[DFT (PBEsol)] zirconium niobium copper silicide (ZrNbCu₂Si₄) [No. 99], neutral Cu-on-Si antisite (CuSi) (next to 4 Cu and 4 Zr), 32-atom supercell: density of states N(E) averaged over approximately E_F ± 0.4 eV = 0.352 states/eV per atom
[rev-vdW-DF2] intermetallic MgFeIr₂ [No. 123], Ru atom occupying a Fe lattice site (RuFe), 1 out of 8: density of states N(E) averaged over approximately E_F ± 0.4 eV = 0.911 states/eV per atom, spin polarisation near the Fermi level = 2.57 %, net spin magnetization integrated over the cell = 0.753 μ_B, maximum site-projected spin moment = 2.051 μ_B
[DFT (PBEsol)] intermetallic AgSn₂ [No. 139], neutral vacancy on the Sn sublattice (VSn), 27-atom supercell: density of states N(E) averaged over approximately E_F ± 0.4 eV = 0.419 states/eV per atom
[HISS] pyrite iridium oxide, Cd atom occupying an Ir lattice site (CdIr), x_Cd = 6.25%: density of states N(E) averaged over approximately E_F ± 0.4 eV = 0.325 states/eV per atom
[hybrid DFT (HSE06)] yttrium silicide (Y₅Si₃) [No. 193], Be atom occupying a Si lattice site (BeSi), 1 out of 18: density of states N(E) averaged over approximately E_F ± 0.4 eV = 0.447 states/eV per atom
[hybrid DFT (HSE06)] intermetallic TaMo₃ [No. 2], W atom occupying a Mo lattice site (WMo) (site 3 of 4), 1 out of 24: density of states N(E) averaged over approximately E_F ± 0.4 eV = 0.381 states/eV per atom
[DFT-LDA] intermetallic VMn₂Ga [No. 225] (remark: doubtful): density of states N(E) averaged over approximately E_F ± 0.4 eV = 0.897 states/eV per atom, spin polarisation near the Fermi level = -55.68 %, maximum site-projected spin moment = 1.508 μ_B [experiment: ordered moment = -1.28 μB (for Mn, 295 K, neutron diffraction at room temperature)]
[r2SCAN+SOC] intermetallic NbRu₃Al₂ [No. 123]: density of states N(E) averaged over approximately E_F ± 0.4 eV = 0.418 states/eV per atom
[DFT-LDA] 1T-vanadium disulfide: density of states N(E) averaged over approximately E_F ± 0.4 eV = 0.668 states/eV per atom, spin polarisation near the Fermi level = 6.17 %, maximum site-projected spin moment = 0.462 μ_B
[DFT (PBEsol)] Pt3Au [Cmmm], Ag substituting for Au, 1 in 8: density of states N(E) averaged over approximately E_F ± 0.4 eV = 1.132 states/eV per atom
[hybrid DFT (HSE06)] YRu₂GeC [No. 63]: density of states N(E) averaged over approximately E_F ± 0.4 eV = 0.416 states/eV per atom
[r2SCAN+rVV10] B2 PdAl, Ni atom occupying a Pd lattice site (NiPd), 1 out of 16: density of states N(E) averaged over approximately E_F ± 0.4 eV = 0.326 states/eV per atom
[SG4] intermetallic FeAl₅ [No. 11], neutral Fe self-interstitial (Feᵢ), 36-atom supercell: density of states N(E) averaged over approximately E_F ± 0.4 eV = 0.431 states/eV per atom
[HISS] PdNb2Te4Se2 [Cm]: density of states N(E) averaged over approximately E_F ± 0.4 eV = 0.166 states/eV per atom
[DFT (r2SCAN)] yttrium iron germanide (Y₃Fe₂Ge₇) [No. 10], neutral Fe self-interstitial (Feᵢ), 24-atom supercell: density of states N(E) averaged over approximately E_F ± 0.4 eV = 0.473 states/eV per atom, spin polarisation near the Fermi level = -15.93 %, net spin magnetization integrated over the cell = 7.379 μ_B, maximum site-projected spin moment = 1.920 μ_B
[hybrid DFT (HSE06)] LuTi2Ir2 [Fmmm]: density of states N(E) averaged over approximately E_F ± 0.4 eV = 0.659 states/eV per atom